{"compound": "ZrN", "space_group": "P63/mmc, #194", "system": "(0001) in-plane biaxial strain of -0.5%", "method": "CHGNet 0.3.0 (machine-learned potential)", "energy relative to the unstrained structure [meV/atom]": 0.879, "average in-plane stress (σxx + σyy)/2 (tensile > 0) [GPa]": -2.131}
{"compound": "CdVN2", "space_group": "R-3m", "method": "PBEsol", "mean density of states in a window of roughly ±0.2 eV centred on EF [states/eV per atom]": 0.506, "mean carrier speed at the Fermi energy [10⁵ m/s]": 2.012, "spin polarization around the Fermi energy [%]": 62.81, "largest atomic spin magnetic moment [μB]": 0.837}
{"compound": "Ti2AlCuO6", "space_group": "R3, #146", "system": "(0001) in-plane biaxial strain of +2.4%", "method": "PBEsol", "remark": "without LO-TO splitting", "ω_max(Γ) [cm⁻¹]": 676}
{"compound": "Zn3Ge2", "space_group": "P4/mbm, #127", "method": "PET-OMat-S (machine-learned potential)", "min. optical phonon freq. at Γ (imag. as negative) [cm⁻¹]": -44.85}
{"compound": "Zn3AuNi3Pt", "space_group": "P-4m2, #115", "system": "(100) in-plane biaxial strain of +0.8%", "method": "PBE", "energy relative to the unstrained structure [meV/atom]": 0.784, "average in-plane stress (σxx + σyy)/2 (tensile > 0) [GPa]": 1.181}
{"compound": "AgLi4Br5", "space_group": "I4/mmm, #139", "method": "PET-MAD-S 1.6 (machine-learned potential)", "V/N [Å³ per atom]": 22}
{"compound": "Sn2Cu3Mn3", "space_group": "P-6m2, #187", "method": "r2SCAN", "total magnetic moment per atom [μ_B/atom]": 1.4}
{"compound": "3R-NbSe2", "system": "(0001) in-plane biaxial strain of -1.5%", "method": "GFN1-xTB (tight binding)", "computed Eg [eV]": 0.0, "experiment": "unstrained NbSe2 (P63/mmc): band gap = 0 eV (a metal, no gap)"}
{"compound": "ZnMgO2", "space_group": "P3m1, #156", "system": "(0001) in-plane biaxial strain of +1%", "method": "PBEsol", "effective mass of electrons [mₑ]": 0.24}
{"compound": "FeNiS4", "space_group": "P2/m", "system": "+0.5% uniaxial strain along [100]", "method": "LDA", "V/N [Å³ per atom]": 13}
{"compound": "MnCu2Br6", "system": "2D form", "method": "LDA", "largest atomic spin magnetic moment [μB]": 3.211}
{"compound": "Nb4TiCN4", "space_group": "R3m", "system": "at 7.5 GPa", "method": "LDA", "mean density of states in a window of roughly ±0.2 eV centred on EF [states/eV per atom]": 0.433}
{"compound": "Hf3SiO8", "space_group": "Cmmm", "method": "MACE-MPA-0 (machine-learned potential)", "V/N [Å³ per atom]": 11}
{"compound": "Ni5PtCo3Fe3", "space_group": "Pm, #6", "method": "PET-OMat-S (machine-learned potential)", "Hill shear modulus [GPa]": 90.08, "VRH-averaged elastic modulus E [GPa]": 230.8, "Poisson's ratio (Voigt–Reuss–Hill average)": 0.281, "longitudinal sound speed in the polycrystalline material [km s⁻¹]": 5.430, "shear sound speed (polycrystalline) [km s⁻¹]": 2.997, "Debye temperature (elastic) [K]": 440.6}
{"compound": "trigonal Te", "space_group": "P3221, #154", "method": "PBEsol", "total-energy difference E − E_P3121 [meV/atom]": 0.00}
{"compound": "gamma-Si3N4", "space_group": "Fd-3m, #227", "system": "(001) in-plane biaxial strain of -1%", "method": "GFN1-xTB (tight binding)", "energy relative to the unstrained structure [meV/atom]": 2.977, "average in-plane stress (σxx + σyy)/2 (tensile > 0) [GPa]": -5.388}